Compound	Space group	Method	Computed band gap [eV]	measured
Pd2Ag2O7	Imma	r2SCAN	0.00	-
LuLaO3	R3c	r2SCAN	4.65	LuLaO3 (Pnma): optical gap = 5.6 eV (at an unstated temperature, on a single crystal)
Ga(SeH)Se	Cc	HSE06	2.87	-
ZnMg5O6	C2/m	HSE06	5.51	-